optB88-vdW gives Nb2CSe2 (R-3m, no. 166) (remark: doubtful: the average over energy may be far from the value at the Fermi level itself, and can even change the other way) a density of states within about 0.2 eV of the Fermi level of 0.232 states/eV per atom. PBEsol+SOC gives IrCo8 (I4/mmm, no. 139) a density of states within about 0.2 eV of the Fermi level of 1.306 states/eV per atom, a largest spin moment on one atom of 1.593 μB and a largest orbital moment on one atom, in size of 0.076 μB. TPSS gives BaCaSnBiO6 (F-43m, no. 216) a density of states within about 0.2 eV of the Fermi level of 0.109 states/eV per atom. DFT (r2SCAN) gives LiCu3 (Pm-3m, no. 221) (in the AuCu3 lattice) a density of states within about 0.2 eV of the Fermi level of 0.325 states/eV per atom, a shear modulus (Hill average) of 26.25 GPa, a Young's modulus (Hill average) of 67.71 GPa, an elastic constant C11 of 71.75 GPa, an elastic constant C12 of 44.69 GPa and an elastic constant C44 of 40.81 GPa. hybrid DFT (HSE06) predicts that Zr4Ti2MoBi (Amm2, no. 38) has a density of states within about 0.2 eV of the Fermi level of 0.484 states/eV per atom. DFT (LDA) gives a free-standing 2D crystal of CrSe2 (chromium diselenide) (remark: not the ground state) a density of states within about 0.2 eV of the Fermi level of 1.158 states/eV per atom, a spin polarisation near the Fermi level of 68.86 % and a largest spin moment on one atom of 1.952 μB. DFT (r2SCAN) predicts that Rh4Ga3Ge (R3, no. 146) has a density of states within about 0.2 eV of the Fermi level of 0.541 states/eV per atom. DFT (PBEsol) predicts that PdCo6 (C2/m) has a density of states within about 0.2 eV of the Fermi level of 0.976 states/eV per atom, a spin polarisation near the Fermi level of -70.27 % and a largest spin moment on one atom of 1.669 μB. vdW-DF gives CdAg3 (P63/mmc, no. 194) (ε_biax = -0.75% in the (0001) plane) a density of states within about 0.2 eV of the Fermi level of 0.240 states/eV per atom. BLYP predicts that Pd8Al (I4/mmm, no. 139) (remark: doubtful) has a density of states within about 0.2 eV of the Fermi level of 1.030 states/eV per atom. DFT (PBEsol) predicts that CrCu5As (P4/mmm, no. 123) (remark: not the ground state) has a density of states within about 0.2 eV of the Fermi level of 0.571 states/eV per atom, a spin polarisation near the Fermi level of 7.29 %, a largest spin moment on one atom of 3.243 μB, a magnetocrystalline anisotropy per volume (positive for an easy axis) of -0.143 MJ/m³ and an orbital moment of the most magnetic element of -0.018 μB. rMS-RPBEl predicts that PtCo2Pd (P3m1, no. 156) has a density of states within about 0.2 eV of the Fermi level of 0.787 states/eV per atom, a mean Fermi velocity of 4.003 10⁵ m/s, a spin polarisation near the Fermi level of -53.93 % and a largest spin moment on one atom of 1.998 μB. WC predicts that PdPt4 (C2/m) (+1% uniaxial strain along [010]) has a density of states within about 0.2 eV of the Fermi level of 1.875 states/eV per atom. DFT (r2SCAN) predicts that Cr2TaMoC4 (P2/m, no. 10) has a density of states within about 0.2 eV of the Fermi level of 0.421 states/eV per atom, a spin polarisation near the Fermi level of 20.68 %, a shear modulus (Hill average) of 186.6 GPa, a Young's modulus (Hill average) of 456.5 GPa, a largest spin moment on one atom of 2.289 μB and a Poisson's ratio (Hill average) of 0.223. DFT (r2SCAN) predicts that Zr3O (P6322, no. 182) (+3% equibiaxial strain in (11-20), other strain components zero) has a density of states within about 0.2 eV of the Fermi level of 0.715 states/eV per atom, an energy relative to the unstrained cell of 29.45 meV/atom and a mean in-plane stress, positive in tension of 8.251 GPa. hybrid DFT (HSE06) gives SrCaPd2Al4Si2 (C2, no. 5) a density of states within about 0.2 eV of the Fermi level of 0.223 states/eV per atom. DFT (PBEsol) predicts that Au4Sn2BiSb (I-4m2) has a density of states within about 0.2 eV of the Fermi level of 0.409 states/eV per atom. hybrid DFT (HSE06) gives Ni4Cd3Al (I4/mmm, no. 139) (in the Pd4Cd3Al lattice) a density of states within about 0.2 eV of the Fermi level of 0.456 states/eV per atom, an elastic constant C11 of 73.62 GPa, an elastic constant C12 of 26.18 GPa, an elastic constant C13 of 48.72 GPa, an elastic constant C33 of 55.32 GPa and an elastic constant C44 of 26.63 GPa. AM05+U+SOC gives UPTe (P4/nmm, no. 129) a density of states within about 0.2 eV of the Fermi level of 0.323 states/eV per atom, a largest spin moment on one atom of 1.448 μB and a largest orbital moment on one atom, in size of 3.455 μB. In the lab, UPTe (I4/mmm) shows an ordered moment of 1.44 μB (for U, at liquid helium temperature, by neutron diffraction). OFR2 predicts that NbRu2Ni (P4/mmm, no. 123) (ε_biax = -2.4% in the (100) plane) has a density of states within about 0.2 eV of the Fermi level of 0.824 states/eV per atom and a mean Fermi velocity of 4.293 10⁵ m/s. DFT (r2SCAN) predicts that LaNi (Cmcm, no. 63) (ε_biax = -2% in the (001) plane) has a density of states within about 0.2 eV of the Fermi level of 0.796 states/eV per atom, a mean Fermi velocity of 4.186 10⁵ m/s, an energy relative to the unstrained cell of 3.001 meV/atom and a mean in-plane stress, positive in tension of -1.061 GPa. rSCAN predicts that SrPtGe3 (I4mm, no. 107) (ε_biax = -3% in the (001) plane) has a density of states within about 0.2 eV of the Fermi level of 0.279 states/eV per atom. r²SCAN+SOC predicts that ScCuGa2 (Cmcm, no. 63) has a density of states within about 0.2 eV of the Fermi level of 0.391 states/eV per atom. optPBE-vdW gives Hf5Pd (Cmmm) a density of states within about 0.2 eV of the Fermi level of 1.256 states/eV per atom.